DFT results

| Crystal | Space group | System | observed | Theory | Calculated band gap Eg [eV] |
|---|---|---|---|---|---|
| cubic TaIrGe | F-43m | - | band gap 1.64 eV (cubic half-Heusler (LiAlSi-type), ceramic, 300 K, UV-vis diffuse reflectance) | LDA | 0.94 |
| monoclinic Cd2V2O7 | C2/m | - | - | evGW0@r2SCAN | 4.88 |
| SnHfO3 | R3m | started as R3c | - | RS-DDH | 4.03 |
| ThSi2-type YSi2 | I41/amd | -1.5% biaxial strain in the (110) plane | unstrained YSi2 (phase not stated): band gap 0 eV (metallic, no gap) | HSE | 0.00 |
| cubic ordered Sr0.5Ca0.5Sc2O4 | F-43m | - | - | HSE | 5.43 |
| Sr2AuBiO6 | C2/m | -0.8% biaxial strain in the (010) plane | - | optB86b-vdW | 1.50 |
| tetragonal BaTeSe2 | P4mm | - | - | HSE03 | 0.00 |
| cubic ZnTa2N4 | Fd-3m | - | - | HISS | 1.66 |
| tetragonal ordered CsMgP0.5As0.5 | P4mm | - | - | SCAN | 1.60 |
| monoclinic KHfO3 | C2/m | - | - | HSEsol+SOC | 5.48 |
| L21 TaFe2Al | - | P = 8 GPa | - | HSE | 1.78 |
| trigonal BeCd2Te3 | P3m1 | (0001)-plane biaxial strain: -2.4% | - | HSE | 1.76 |
| orthorhombic Rh2B | Pnnm | - | - | HSE | 0.00 |
| tetragonal Hg3Zn4S7 | I-4m2 | - | - | HSE | 1.75 |
| CaSc2SnO6 | R3 | - | - | HSE | 5.34 |
| orthorhombic GeSi5C6 | C222 | lattice fixed to that of SnSi5C6 | - | RS-DDH | 2.35 |
| monoclinic CsAuICl | Cm | - | - | LDA | 3.03 |
| tetragonal ordered Si0.5Ge0.5C | P-4m2 | - | - | B3LYP | 3.01 |
| tetragonal La2PdZnAs2O2 | P-4m2 | (110)-plane biaxial strain: +2.4% | - | HSE | 0.00 |
| YCo3NiSn | P2/m | - | - | PBEsol+DMFT | 0.00 |
| TaW3Ag2 | Cmmm | - | - | HISS | 0.00 |
| cubic CsRbNaAlH6 | F-43m | (001)-plane biaxial strain: +0.5% | - | HSE | 3.18 |
| monoclinic ordered GaTe0.75Se0.25 | Pm | +4.5% shear deformation between [100] and [010] | - | GLLB-SC | 0.81 |
| ZrRuCl6 | P31m | - | - | vdW-DF2 | 1.38 |
| hexagonal ZnP2 | P6_3/mmc | - | ZnP2 (black modification (type 2)): band gap 1.6 eV (single crystal, 2 K, from C exciton series, E parallel to c) | HSE | 0.00 |
| monoclinic Ge3Si6C | Cm | - | - | GGA-PBEsol | 0.00 |
| GeSSe | P-3m1 | - | - | r2SCAN+rVV10 | 0.28 |
| cubic Nb3Mo5 | Im-3m | - | - | GGA-PBEsol | 0.00 |
| rhombohedral CaNi4S6O2 | R-3m | - | - | PBEsol+DMFT | 0.00 |
| orthorhombic Pb3Si5 | Pmm2 | - | - | optB88-vdW | 0.00 |
| orthorhombic PF3 | Ama2 | P = 1.5 GPa | - | DD-RSH-CAM | 10.67 |
| tetragonal BaTe3 | P-42_1m | - | - | GGA-PBEsol | 0.69 |